Computed values

| crystal | symmetry | system | functional | remark | result | observed |
|---|---|---|---|---|---|---|
| Mg₃YSi₂ | P6/mmm | at a pressure of 1.5 GPa | LDA | - | electronic density of states near the Fermi level (within about 0.2 eV) 0.445 states/eV per atom | - |
| GeSiCSn | Cm | - | LDA | - | electronic density of states near the Fermi level (within about 0.2 eV) 0.275 states/eV per atom | - |
| TiHf₂CN₂ | I4mm | under biaxial strain of +0.5% in the (001) plane | PW91 | - | electronic density of states near the Fermi level (within about 0.2 eV) 0.323 states/eV per atom | - |
| hcp Ir | - | under biaxial strain of -1.5% in the (112̄0) plane | PBE | - | electronic density of states near the Fermi level (within about 0.2 eV) 1.194 states/eV per atom; elastic strain energy 13.85 meV per atom; avg. in-plane stress (+ = tension) -10.45 GPa | - |
| MoSi2-type Hf2Cu | I4/mmm | +0.8% biaxial strain in the (001) plane | r2SCAN+SOC | - | electronic density of states near the Fermi level (within about 0.2 eV) 0.476 states/eV per atom; Fermi-surface average of vF 3.719 10⁵ m/s | - |
| CoMnCaP₂ | I4̄m2 | - | AM05 | - | electronic density of states near the Fermi level (within about 0.2 eV) 0.442 states/eV per atom | - |
| Pt₃CoGe₄ | Pm | under biaxial strain of +2.25% in the (001) plane, other dimensions fixed | r2SCAN | - | electronic density of states near the Fermi level (within about 0.2 eV) 0.347 states/eV per atom; elastic strain energy 17.84 meV per atom; avg. in-plane stress (+ = tension) 7.769 GPa | - |
| Pt₅Ca | P6/mmm | lattice fixed to that of BaPt₅ | PBEsol | - | electronic density of states near the Fermi level (within about 0.2 eV) 0.619 states/eV per atom | - |
| SnNbTe₄ | - | sheet | WC | - | electronic density of states near the Fermi level (within about 0.2 eV) 0.347 states/eV per atom | - |
| SrFeO2 | P4/mmm | +2.4% biaxial strain in the (001) plane, other dimensions held | PBE | - | electronic density of states near the Fermi level (within about 0.2 eV) 0.492 states/eV per atom; Fermi-surface average of vF 3.193 10⁵ m/s; spin polarization near EF -69.96 %; largest atomic spin magnetic moment 2.896 μB | unstrained SrFeO2 (P4/mmm): ordered moment 3.6 μB (for Fe, 10 K, neutron powder diffraction) |
| CrPb₂N₂ | I4/mmm | - | LDA | - | electronic density of states near the Fermi level (within about 0.2 eV) 0.854 states/eV per atom; largest atomic spin magnetic moment 0.000 μB | - |
| ThOs2Si2 | I4/mmm | -1.5% uniaxial strain along [001] | PBEsol | - | electronic density of states near the Fermi level (within about 0.2 eV) 0.512 states/eV per atom; elastic strain energy 2.578 meV per atom; axial stress under uniaxial loading (tensile positive) -3.458 GPa | - |
| Nb₃Ti₂CN₄ | Immm | - | optB88-vdW | - | electronic density of states near the Fermi level (within about 0.2 eV) 0.425 states/eV per atom | - |
| Al₂In₂O₃S₃ | R3 | at a pressure of 5 GPa | PBE | - | electronic density of states near the Fermi level (within about 0.2 eV) 0.158 states/eV per atom | - |
| CsCeO2 | P4/mmm | +2% uniaxial strain along [001] | PBE | doubtful | electronic density of states near the Fermi level (within about 0.2 eV) 0.872 states/eV per atom; spin polarization near EF 82.07 % | - |
| Ti₂CN | R3̄m | - | LDA | - | electronic density of states near the Fermi level (within about 0.2 eV) 0.341 states/eV per atom; Fermi-surface average of vF 5.836 10⁵ m/s | - |
| AlCu3 | Pmm2 | on the lattice of NiCu3 | RPBE | - | electronic density of states near the Fermi level (within about 0.2 eV) 0.291 states/eV per atom | - |
| CoTiO2Br2 | - | sheet, +2% uniaxial strain in its plane, at right angles to a shortest lattice vector, other dimensions held | PBEsol | - | electronic density of states near the Fermi level (within about 0.2 eV) 0.454 states/eV per atom; spin polarization near EF -75.98 %; largest atomic spin magnetic moment 2.391 μB; elastic strain energy 3.244 meV per atom; uniaxial membrane stress (negative in compression) 2.528 N/m | - |
| TaWTe4 | P-6m2 | - | r2SCAN+rVV10 | - | electronic density of states near the Fermi level (within about 0.2 eV) 0.481 states/eV per atom | - |
| SnAs₂S₂Te₂ | I4̄m2 | - | LDA | - | electronic density of states near the Fermi level (within about 0.2 eV) 0.579 states/eV per atom | - |
| RuAl₂ | Fm3̄m | lattice fixed to that of Al₂Cu | PBEsol+SOC | - | electronic density of states near the Fermi level (within about 0.2 eV) 0.380 states/eV per atom; Fermi-surface average of vF 8.091 10⁵ m/s | - |
| β-NiZn | Pm-3m | - | PBEsol | - | electronic density of states near the Fermi level (within about 0.2 eV) 0.579 states/eV per atom; Fermi-surface average of vF 4.819 10⁵ m/s; elastic tensor component C12 177.2 GPa; elastic tensor component C44 125.2 GPa | - |
| Ru | Fm-3m | - | PW91 | - | electronic density of states near the Fermi level (within about 0.2 eV) 1.061 states/eV per atom; Fermi-surface average of vF 6.953 10⁵ m/s | - |
| Hf₃Si₂ | P4/mbm | - | r2SCAN | - | electronic density of states near the Fermi level (within about 0.2 eV) 0.611 states/eV per atom | - |